First-principles data

Q: What does r2SCAN give for HfNbF6 in No. 139?
A: The volume per atom is 18 Å³/atom.

Task: estimate the vdW-DF3-opt1 result for C24H18N6 in No. 2 (under an applied pressure of 1.5 GPa).
Answer: volume per atom 9 Å³/atom
Experimentally, C24H18N6 (P-1) at ambient pressure has a volume of 10.20 Å³/atom (298 K, diffraction).

Task: estimate the LAK result for CoCu2 in No. 164.
Answer: volume per atom 12 Å³/atom

Q: What does PET-OMat-S (machine-learned potential) give for NbAu2Co in P4/mmm (remark: doubtful: it relaxed to a cell whose proportions differ from the given one's by over 8%)?
A: The volume per atom is 16 Å³/atom.

Task: estimate the r2SCAN result for In2GaAs3 in No. 12 (+1% isotropic strain within the (001) plane).
Answer: volume per atom 23 Å³/atom

Q: What does PBEsol give for Ga3PAsSb in P3m1 (P3m1 order with 17% unlike pairs)?
A: The volume per atom is 24 Å³/atom.

Q: What does SevenNet-0 (machine-learned potential) give for barium chromate(V) in No. 166?
A: The volume per atom is 16 Å³/atom.
In experiments on Ba3Cr2O8 (R-3m), the volume is 15.68 Å³/atom (296 K, diffraction).

Q: What does rVV10 give for C6HF2N3O6 in No. 5 (under an applied pressure of 1.5 GPa)?
A: The volume per atom is 11 Å³/atom.